First-principles data

We ran PET-OMAD-S (machine-learned potential) on Pt1 Si1 Zr1 [Pnma, No. 62] and found that its bulk modulus B is 178 GPa.
We ran GGA-PBEsol on SrAlSiH [P3m1] and found that its bulk modulus B is 55 GPa.
We ran GGA-PBEsol on F4 K1 Li3 [Pm$\bar{3}$m, No. 221] and found that its bulk modulus B is 50 GPa.
We ran PET-OMAD-S (machine-learned potential) on NiAs-type titanium arsenide and found that its bulk modulus B is 117 GPa.
When Bi1 Cs1 [P4/mmm, No. 123] is calculated with GGA-PBEsol, the bulk modulus B is 25 GPa.
When Ba3 Cl8 Sr1 [Pm$\bar{3}$m, No. 221] is calculated with PET-OMAD-S (machine-learned potential), the bulk modulus B is 33 GPa.
We ran GGA-PBE on rock-salt SrS [Fm-3m] and found that its bulk modulus B is 49 GPa. Measurements on it find a bulk modulus of 58 GPa.
We ran GGA-PBEsol on half-Heusler TiNiGe and found that its bulk modulus B is 160 GPa.
When N2 Ta1 Ti1 [P$\bar{3}$m1, No. 164] is calculated with GGA-PBEsol, the bulk modulus B is 313 GPa.
When sodium hydride [Fm$\bar{3}$m, No. 225] is calculated with GGA-PBEsol, the bulk modulus B is 24 GPa. Measurements on it find a bulk modulus of 19.4 GPa (powder, high-pressure X-ray diffraction).
When Al1 C2 Sc2 [I4/mmm, No. 139] is calculated with PET-OMAD-S (machine-learned potential), the bulk modulus B is 127 GPa.
When hexagonal nickel(II) telluride is calculated with GGA-PBEsol, the bulk modulus B is 119 GPa. Experimentally, NiTe (P63/mmc) has a bulk modulus of 103 GPa.